DFT results

bixbyite In2O3 (space group Ia-3) by r2SCAN0 => formation energy -1.9 eV/atom; vs expt.: formation enthalpy -934.5 kJ/mol
Ga2Sn2S5 (space group Pna21) by PBE+D3 => volume 23 Å^3/atom; vs expt.: volume 23.33 Å³/atom (diffraction)